Simulation summary

Crystal & Symmetry & Method & Length of lattice vector a [Å] & Cell length b [Å] & Lattice parameter c [Å] & experiment \\
\hline
IrGe & Pnma & SCAN & 5.502 & 3.579 & 6.234 & a = 5.611, b = 3.49, c = 6.281 Å (diffraction, on the paper's own axes) \\